C15 Co₂Zr
functional: revPBE+D3
cell volume per atom: 13 Å³/atom
observed: volume = 13.89 Å³/atom (diffraction)

zinc-blende beryllium telluride, on the r2SCAN structure
functional: r2SCAN with spin-orbit coupling, by independent particles and with the shift to HSE06's gap
ε_inf: 6.70
observed: electronic permittivity = 6.9

spinel cadmium chromium sulfide (Fd3̄m, No. 227)
functional: PBE0
cell volume per atom: 19 Å³/atom
observed: volume = 19.05 Å³/atom (diffraction)

hcp Tc (P63/mmc)
functional: revTPSS
effective isotropic shear modulus μ: 150 GPa
isotropic Young's modulus: 389 GPa
ν (polycrystalline): 0.301
c11: 533 GPa
c12: 254 GPa
c13: 193 GPa
observed: shear modulus = 123 GPa (hcp, polycrystal, 298 K), Young's modulus = 322 GPa (hcp, polycrystal, 298 K), Poisson's ratio = 0.309 (hcp, polycrystal, 298 K)

Be (beryllium) (P6₃/mmc, No. 194)
functional: DFT (LDA)
a: 2.228 Å
lattice parameter c: 3.512 Å
observed: a = 2.27, c = 3.59 Å (hcp, 298 K)

MoI₂ (molybdenum diiodide) (Cmce, No. 64)
functional: rVV10
site-resolved spin magnetic moment of Mo: 0.00 μB

C15 yttrium dialuminide
functional: MS2
a: 7.841 Å
observed: a = 7.86 Å (MgCu2 type (C15))

calcium metagermanate perovskite (Pnma, No. 62)
functional: r2SCAN0
formation energy: -2.5 eV atom⁻¹
observed: CaGeO3 (P-1): formation enthalpy = -1280 kJ/mol (298 K, thermochemical tables)

fcc silver
functional: PBE+D3
a: 4.073 Å
observed: a = 4.086 Å (fcc)

BFeO₄Pb (Pnma, No. 62)
functional: r2SCANh
calculated direct gap Eg^dir: 3.05 eV

Na₂IrO₃ (sodium iridate) (C2/m, No. 12)
functional: rVV10
formation energy: -1.4 eV atom⁻¹

SbSeI (Pnma), on the r2SCAN+rVV10 structure
functional: G0W0@r2SCAN
calculated direct gap Eg^dir: 2.23 eV

Bi₂Ge₃O₉ (P6₃/m, No. 176)
functional: r2SCANh
calculated energy band gap: 4.6 eV

tetragonal barium molybdate, on the r2SCAN structure
functional: mBJ
calculated direct gap Eg^dir: 4.71 eV
observed: optical gap = 4.43 eV (at an unstated temperature, by optical absorption, on a single crystal)

SrGeO3 (Pm-3m)
functional: BEEF-vdW
incompressibility: 152 GPa
observed: bulk modulus = 194 GPa (powder X-ray diffraction in a diamond anvil cell)

Heusler GaHfNi₂
functional: DFT-PBEsol
magnetization M: 0.0 μB/atom

UB₄ (uranium tetraboride) (P4/mbm, No. 127)
functional: MS2
site-resolved spin magnetic moment of U: 1.12 μB

RuSe2 (Pa-3)
functional: r2SCAN0
cell volume per atom: 17 Å³/atom
observed: volume = 17.42 Å³/atom (diffraction)

NaO₄V₂ (C2/c, No. 15)
functional: DFT-HSE06
a: 11.849 Å
lattice parameter b: 5.792 Å
lattice parameter c: 5.041 Å
unit cell parameter beta: 107.21 deg

braunite (Mn₇O₁₂Si)
functional: revPBE
calculated energy band gap: 0.2 eV

weissbergite (thallium antimony sulfide)
functional: HSEsol
ε_inf: 8.97
observed: electronic permittivity = 10.732 (300 K, refractive index dispersion)

LiLuF₄ (LLF) (I4₁/a, No. 88)
functional: r2SCAN+rVV10
effective isotropic shear modulus μ: 34.9 GPa
isotropic Young's modulus: 93.6 GPa
ν (polycrystalline): 0.339
c11: 142 GPa
c12: 62.8 GPa
c13: 71.1 GPa

rock-salt lithium hydride
functional: DFT-r2SCAN
static dielectric constant ε0: 13
observed: static permittivity = 12.9 (298 K, lithium-7 isotope)

L12 Pt₃Tm
functional: vdW-DF3-opt2
cell volume per atom: 17 Å³/atom
observed: volume = 16.48 Å³/atom (diffraction)